Q: What does PET-OMat-S (machine-learned potential) give for scandium ruthenium selenide (Sc₆RuSe₂) (P-62m, hexagonal) (at 12 GPa)?
A: The volume per atom is 18 Å³ per atom.

Task: estimate the HSE06 result for InGa₄P₂As₃ (Imm2, orthorhombic) (-2% strain applied along the [010] axis).
Answer: calculated band gap 1.5 eV

Task: estimate the HSE12 result for NbMn2Ga (Fm-3m) (no spin).
Answer: calculated band gap 0.0 eV

Task: estimate the HSE06 result for potassium barium tantalum oxide (K₂BaTa₂O₇) (I4/mmm, tetragonal).
Answer: volume per atom 15 Å³ per atom

Task: estimate the GGA-PBEsol result for intermetallic CaGd₃Cd₁₂ (P-6m2, hexagonal).
Answer: volumetric mass density 8.411 g/cm³, nearest-neighbor distance averaged over all atoms 3.079 Å, lattice parameter a 6.570 Å, c-axis length 9.827 Å and mean distance between the calcium site and the 12 closest atoms 3.222 Å

Task: estimate the r²SCAN result for AsNO2F6 (C2/m) (at 1 GPa).
Answer: calculated band gap 4.2 eV

Q: What does r²SCAN give for barium hafnium zirconium arsenide (Ba₃HfZr₂As₆) (C2/m, monoclinic) (fixed Ba₃HfZr₂P₆ cell)?
A: The Debye temperature Θ_D from the average sound velocity is 300.0 K.

Q: What does SevenNet-0+D3(BJ) (machine-learned potential) give for Ba₅Bi₂OTe (P4/mmm, tetragonal)?
A: The G_VRH is 16.02 GPa, the isotropic Young's modulus in the Voigt–Reuss–Hill (VRH) scheme is 41.42 GPa, the C11 is 56.01 GPa, the C12 is 28.32 GPa, the C13 is 21.17 GPa and the C33 is 48.75 GPa.

As measured, AuCu3 (Pm-3m) has a volume of 13.08 Å³/atom (diffraction).
Task: estimate the r²SCAN result for intermetallic AuCu₃ (I4/mmm, tetragonal).
Answer: volume per atom 13 Å³ per atom

Q: What does PBEsol+DMFT give for hafnium vanadium tin sulfide (HfVSn₂S₈) (P3m1, trigonal) (ε_biax = +1% in the (0001) plane, all other strains zero)?
A: The max. long-lived d moment (PM state) is 1.082 μB, the largest equal-time local magnetic moment of any d shell is 1.944 μB and the m*/m_band is 2.011.

Task: estimate the MS-PBEl result for lithium nickelate (LiNiO₂) (C2/c, monoclinic).
Answer: magnetization M 0.2 Bohr magnetons per atom

Task: estimate the PBEsol+DMFT result for palladium indium tin antimonide (Pd₃InSn₂Sb₆) (R-3, rhombohedral).
Answer: max. long-lived d moment (PM state) 0.015 μB, largest equal-time local magnetic moment of any d shell 0.747 μB and m*/m_band 1.004

Q: What does r2SCAN+D3(BJ) give for Mg2SO4 (P2/c)?
A: The volumetric mass density is 2.300 g/cm³, the nearest-neighbor distance averaged over all atoms is 1.639 Å, the lattice parameter a is 5.866 Å, the b lattice parameter is 4.413 Å, the c-axis length is 8.071 Å and the lattice angle β of the conventional cell is 90.77 deg.

Q: What does MS1 give for intermetallic TaNbRuCo₃ (R3m, rhombohedral)?
A: The average DOS within approximately ±0.2 eV of the Fermi level is 0.878 states/eV per atom, the spin polarization near E_F is 12.37 % and the highest spin magnetic moment among all atomic sites is 1.373 μB.

Q: What does r²SCAN give for Ba2SrCaS4 (P2/m)?
A: The lattice parameter a is 7.523 Å, the b lattice parameter is 4.344 Å, the c-axis length is 7.558 Å, the volumetric mass density is 3.781 g/cm³, the nearest-neighbor distance averaged over all atoms is 3.023 Å and the lattice angle β of the conventional cell is 109.4 deg.

Q: What does r²SCAN give for calcium tellurate (CaTeO₄) (I4₁/a, tetragonal)?
A: The lowest ω_opt(Γ) (< 0 if imaginary) is 102.0 1/cm.

Task: estimate the SevenNet-0 (machine-learned potential) result for TiNiCuAl (P-3m1).
Answer: compression modulus 150 GPa

Q: What does GGA-PBEsol give for MgZn2Hg2Te5 (Cm)?
A: The calculated direct gap E_g,dir is 0.477 eV.

Q: What does SevenNet-0 (machine-learned potential) give for intermetallic FeCoIn (I4mm, tetragonal) (remark: doubtful: it relaxed to a cell whose proportions differ from the given one's by over 8%)?
A: The lowest ω_opt(Γ) (< 0 if imaginary) is 115.6 1/cm.

Q: What does WC give for calcium gold phosphide (Ca₂AuP) (R3m, rhombohedral)?
A: The calculated band gap is 0.4 eV.

Task: estimate the optB88-vdW result for Ti4AuTl3 (P4/mmm).
Answer: calculated band gap 0.0 eV

As measured, MnS2 (pyrite, Pa-3) has an ordered moment of 5 μB (for Mn).
Task: estimate the LDA result for manganese disulphide (MnS₂) (P6₃mc, hexagonal) (90° spin spiral).
Answer: highest spin magnetic moment among all atomic sites 2.169 μB and E − E(FM start) -4.226 meV per Mn atom

Q: What does WC give for Na₃SbTe₄ (Cmmm, orthorhombic)?
A: The average DOS within approximately ±0.2 eV of the Fermi level is 0.339 states/eV per atom.

Task: estimate the PBEsol+DMFT result for barium iron rhodium oxide (BaFeRhO₆) (P312, trigonal) (at 1.5 GPa).
Answer: max. long-lived d moment (PM state) 2.333 μB and largest equal-time local magnetic moment of any d shell 2.760 μB